DFT results

## triclinic C17H15NO4 (P1), P = 3 GPa
HSE06+D3 results
largest O–ligand distance in the first coordination shell: 1.231 Å
volume change: -13.89 %

## triclinic BaK2GeSSe3 (P1)
evGW0@r2SCAN results
computed Eg: 3.91 eV

## tetragonal Ti2MnRu3 (P4/mmm), lattice parameters set to V2MnRu3 values
PBEsol results
average nearest-neighbor distance: 2.568 Å
average Ti-site bond length (14 nearest neighbors): 2.756 Å

## Gd6UO12 (R-3)
r2SCANh results
magnetic moment per atom: 2.21 Bohr magnetons per atom

## C10H4N2S2 (P21/c), +3% biaxial strain in the (010) plane
r2SCAN+D3(BJ) results
orientationally averaged effective hole mass (harmonic average): 2.596 m_e

## hexagonal ZrMoSi (P-62m)
PET-OMat-S (machine-learned potential) results
lowest zone-center optical phonon frequency (negative if imaginary): 128.7 1/cm

## tetragonal Pt9AlSn2 (P4/mmm)
MACE-MPA-0 (machine-learned potential) results
remark: without LO-TO splitting
top zone-centre optical mode: 238 1/cm

## orthorhombic Ti2AlSi2 (Immm)
r2SCAN+SOC results
cell volume per atom: 14.9 Å3/atom

## hexagonal HfNi6Ge6 (P6/mmm), -1.5% equibiaxial strain in (0001)
MACE-MPA-0 (machine-learned potential) results
cell volume per atom: 13.4 Å3/atom

## tetragonal CrPt4PdP (P4/mmm)
r2SCAN results
cell volume per atom: 15.0 Å3/atom

## orthorhombic Ag13In3 (Amm2)
PBEsol results
heat of formation: -0.04 eV/atom

## rhombohedral InGaMgS4 (R3m)
SCAN+rVV10 results
orientationally averaged effective hole mass (harmonic average): 1.153 m_e

## trigonal Ca2Al2S5 (P-3m1)
PET-MAD-S 1.6+D3(BJ) (machine-learned potential) results
heat of formation: -1.81 eV/atom

## rhombohedral FeNiMn2O6 (R3)
PBEsol results
remark: not the ground state; doubtful: the cell isn't fully relaxed
heat of formation: -1.41 eV/atom

## SrPdPb3 (I4mm)
PBEsol results
G_VRH: 5.47 GPa
Young's modulus E in the Hill approximation: 15.88 GPa
single-crystal elastic constant C11: 58.58 GPa
single-crystal elastic constant C12: 51.62 GPa
single-crystal elastic constant C13: 50.24 GPa
single-crystal elastic constant C33: 66.50 GPa

## GaCuS2 (R-3m)
r2SCAN results
cell volume per atom: 19.2 Å3/atom
observed: GaCuS2 (I-42d): volume 18.75 Å³/atom (diffraction)

## monoclinic MgGaAlS3Se (Cm)
HSE06 results
computed Eg: 3.30 eV

## K2TeO4 (I4/mmm), on the lattice of Rb2TeO4
PBEsol results
orientationally averaged effective hole mass (harmonic average): 2.353 m_e
G_VRH: 28.69 GPa
Young's modulus E in the Hill approximation: 62.13 GPa
single-crystal elastic constant C11: 168.9 GPa
single-crystal elastic constant C12: 9.08 GPa

## wurtzite-derived Mg2PN3, +2.4% equibiaxial strain in (100)
DD-r2SCANH results
computed lowest direct bandgap: 6.726 eV

## orthorhombic CaLaAuSSe2 (Cmcm)
r2SCAN results
cell volume per atom: 25.0 Å3/atom

## In4NP2As (I-42m)
HISS results
computed Eg: 0.65 eV

## hexagonal SrAg4Zn (P-6m2), +1% equibiaxial strain in (0001)
SevenNet-0 (machine-learned potential) results
ΔE vs. the undeformed cell: 0.966 meV atom⁻¹
average in-plane normal stress (+ tensile, − compressive): 0.699 GPa

## rhombohedral Cd3SnSe2Te2 (R3m)
r2SCAN results
density of states N(E) averaged over approximately EF ± 0.2 eV: 0.136 states/eV per atom

## rhombohedral Co4FeVS8 (R3m)
PBEsol results
mass density: 5.052 g/cc
average nearest-neighbor distance: 2.118 Å
lattice constant a: 6.655 Å
length of lattice vector c: 15.40 Å
average Fe-site bond length (4 nearest neighbors): 2.038 Å

## tetragonal Ti2SiGeO8 (I-4m2), lattice parameters set to Hf2SiGeO8 values
HSE06 results
computed lowest direct bandgap: 3.918 eV

## Ba2BiBr (R-3m)
HSE06 results
single-crystal elastic constant C33: 23.46 GPa
single-crystal elastic constant C44: 12.35 GPa
Poisson's ratio (Voigt–Reuss–Hill average): 0.260
longitudinal sound speed in the polycrystalline material: 2.565 km s⁻¹
S-wave velocity of the polycrystalline material: 1.461 km s⁻¹
θD from elastic constants: 137.1 K

## SrCaIr2Al6 (Amm2)
PET-OMat-S (machine-learned potential) results
G_VRH: 27.44 GPa
Young's modulus E in the Hill approximation: 73.41 GPa
Poisson's ratio (Voigt–Reuss–Hill average): 0.338
longitudinal sound speed in the polycrystalline material: 4.522 km s⁻¹
S-wave velocity of the polycrystalline material: 2.238 km s⁻¹
θD from elastic constants: 273.6 K

## Co3NiAl2 (Cm), -1.6% biaxial strain in the (100) plane
PBEsol results
magnetic moment per atom: 0.39 Bohr magnetons per atom

## cubic inverse perovskite Ca3GeO, P = 2 GPa
PBEsol results
cell volume per atom: 19.9 Å3/atom
observed: Ca3GeO (Pm-3m) at ambient pressure: volume 21.14 Å³/atom (diffraction)

## tetragonal Pt5Cu (P4/mmm)
r2SCAN results
cell volume per atom: 14.7 Å3/atom

## monoclinic Sn6Ge7Si3 (Pm)
r2SCAN results
lattice constant a: 7.312 Å
cell parameter along the b axis: 4.209 Å
length of lattice vector c: 13.86 Å
mass density: 5.081 g/cc
average nearest-neighbor distance: 2.526 Å
β (conventional cell): 90.09 deg

## monoclinic SrGe3Te4 (Pm), lattice parameters set to BaGe3Te4 values
evGW0@r2SCAN results
computed Eg: 0.88 eV